Computed values

ordered GaP0.5As0.5 (Cmm2), -3% uniaxial strain along [100], other dimensions held by HSE06@PBE -> theoretical smallest direct gap 1.782 eV; vs experiment: GaP0.5As0.5 (alloy, F-43m): smallest direct gap = 2.04 eV (polycrystal, 1e+17 carriers per cm³, 300 K, electroreflectance)
InTe (P-6m2) by DFT-LDA -> theoretical smallest direct gap 0.157 eV; vs experiment: InTe (tetragonal TlSe-type, I4/mcm): band gap = 0.4 eV (77 K, scanning tunnelling spectroscopy)